| Compound | Space group | Functional | Result | expt. |
|---|---|---|---|---|
| SnTeSe4 | No. 12 | r2SCAN+rVV10 | computed least direct gap with spin-orbit coupling 1.00 eV | - |
| NbP | P-6m2 | r²SCAN | resistivity at 300 K (a) 32 μΩ cm; resistivity at 300 K (c) 14 μΩ cm | NbP (non-centrosymmetric tetragonal, I41md): resistivity 33 μΩ cm (single crystal, 300 K, electrical transport) |
| Re4Si7 | No. 8 | HSE06 with spin–orbit coupling | undoped Seebeck coefficient with scattering by density of states (300 K) 270 μV/K; undoped Seebeck coefficient with scattering by density of states (600 K) 105 μV/K; undoped Seebeck coefficient with scattering by density of states (900 K) 68 μV/K | - |
| ZnIn2Se4 | I-4 | r2SCAN with spin–orbit coupling | undoped Seebeck coefficient with scattering by density of states (900 K) -777 μV/K | - |